{"formula": "Co₃AgPd₂Sb₆", "sg": "No. 148", "xc": "r²SCAN+rVV10", "density of states within about 0.4 eV of the Fermi energy [states/eV per atom]": 0.581}
{"formula": "GeAsSe", "sg": "Pnna", "case": "+2.25% biaxial strain in the (001) plane", "xc": "rev-vdW-DF2", "calculated band gap [eV]": 0.9}
{"formula": "Ga₂Al₄N₅P", "sg": "No. 156", "xc": "r²SCAN", "lattice constant a [Å]": 3.233, "cell parameter along the c axis [Å]": 15.97, "density ρ [g/cm³]": 4.003, "nearest-neighbor distance averaged over all atoms [Å]": 1.934}
{"formula": "Y₃PdZn₂", "sg": "No. 123", "xc": "GGA-PBEsol", "density of states within about 0.2 eV of the Fermi energy [states/eV per atom]": 0.689}
{"formula": "CoBi₂O₆", "sg": "No. 162", "xc": "SevenNet-l3i5 (machine-learned potential)", "cell volume per atom [Å3/atom]": 13}
{"formula": "NbTe₂", "sg": "No. 42", "xc": "rVV10", "cell volume per atom [Å3/atom]": 28, "expt.": "NbTe2 (C2/m): volume 26.20 Å³/atom (diffraction)"}
{"formula": "Fe₂CoNiGe₈", "sg": "No. 71", "case": "(010) biaxial strain, ε = +0.8%", "xc": "r²SCAN", "density of states within about 0.4 eV of the Fermi energy [states/eV per atom]": 0.272, "near-E_F spin polarization [%]": 33.35, "maximum spin magnetic moment on a single atom [Bohr magnetons]": 1.045}
{"formula": "SeOI₂", "sg": "No. 59", "xc": "GW (G0W0 from HSE06)", "calculated band gap [eV]": 2.2}
{"formula": "RbFeO₆I", "sg": "No. 149", "xc": "HLE17", "maximum spin magnetic moment on a single atom [Bohr magnetons]": 2.021}
{"formula": "NiCdF₆", "sg": "No. 148", "case": "+2% uniaxial deformation along [0001]", "xc": "PET-OMat-S (machine-learned potential)", "cell volume per atom [Å3/atom]": 13}
{"formula": "Hg₆TeS₃Se₂", "case": "2D sheet, under an in-plane biaxial strain of +0.8%", "xc": "SCAN", "directional harmonic mean hole mass ⟨1/m_h*⟩⁻¹ [mₑ]": 0.243}
{"formula": "In₆P₃BiSb₂", "sg": "No. 156", "xc": "GGA-PBEsol", "cell volume per atom [Å3/atom]": 30}
{"formula": "TiTa₂Ge₂", "sg": "No. 127", "xc": "TM", "density of states within about 0.2 eV of the Fermi energy [states/eV per atom]": 0.327}
{"formula": "LaYO₃", "sg": "No. 156", "xc": "MACE-MPA-0 (machine-learned potential)", "remark": "without LO-TO splitting", "ω_max(Γ) [cm-1]": 457}
{"formula": "Ti4RuAu", "sg": "P4/mmm", "xc": "PET-OMat-S (machine-learned potential)", "C44 [GPa]": 77.75, "Poisson's ratio (Voigt–Reuss–Hill average)": 0.310, "polycrystalline P-wave velocity [km s⁻¹]": 5.139, "transverse wave speed c_T in a polycrystalline solid [km s⁻¹]": 2.694, "Debye characteristic temperature from elastic data [K]": 353.8}
{"formula": "A15 Nb₃Sn", "xc": "GGA-PBEsol", "remark": "doubtful: the cell is unstable against strain in DFT", "C11 [GPa]": 103.0, "C12 [GPa]": 213.0, "C44 [GPa]": 7.45, "expt.": "C11 253.8 GPa (single crystal, 300 K, 24.5 at.% Sn, ultrasonic), C12 112.4 GPa (A15, single crystal), C44 39.6 GPa (A15, single crystal)"}
{"formula": "WAs", "sg": "No. 62", "xc": "TPSS", "density of states within about 0.2 eV of the Fermi energy [states/eV per atom]": 0.457}
{"formula": "Mn₂Fe₃Ni₃", "sg": "No. 166", "xc": "MEAM (force field)", "remark": "without LO-TO splitting", "ω_max(Γ) [cm-1]": 259}
{"formula": "Au₂InSn", "sg": "No. 6", "case": "Pm site ordering, fraction of unlike pairs = 0%", "xc": "r²SCAN", "density ρ [g/cm³]": 11.29, "nearest-neighbor distance averaged over all atoms [Å]": 2.819}
{"formula": "Sr₂CaBr₆", "sg": "No. 12", "case": "+1.5% strain along the [001] axis, no transverse cell relaxation", "xc": "r²SCAN+D3(BJ)", "E_strain [meV atom⁻¹]": 0.740, "axial stress under uniaxial loading (tensile positive) [GPa]": 0.554}
{"formula": "Y₉Al₃SO₂", "sg": "No. 164", "xc": "r²SCAN", "cell volume per atom [Å3/atom]": 23}
{"formula": "Ru₃GaC", "sg": "No. 221", "xc": "r²SCAN", "density ρ [g/cm³]": 10.02, "nearest-neighbor distance averaged over all atoms [Å]": 2.163, "lattice constant a [Å]": 3.996, "⟨d⟩ from the Ru site to its 2 NNs [Å]": 1.998}
{"formula": "Sc₄PTeSeS", "sg": "No. 10", "xc": "GGA-PBEsol", "calculated band gap [eV]": 0.0}
{"formula": "Cd₄STe₃", "sg": "No. 215", "xc": "r²SCAN", "remark": "doubtful", "cell volume per atom [Å3/atom]": 33}